Computed values

According to DFT (r2SCAN), Au3Ga in Pmmn has a ΔH_f of -0.05 eV atom⁻¹.

Experimentally, TmPt3 (Pm-3m) has a formation enthalpy of -364.4 kJ/mol (powder, direct synthesis calorimetry). At the DFT (r2SCAN) level, TmPt3 in Pm-3m shows a ΔH_f of -1.16 eV atom⁻¹.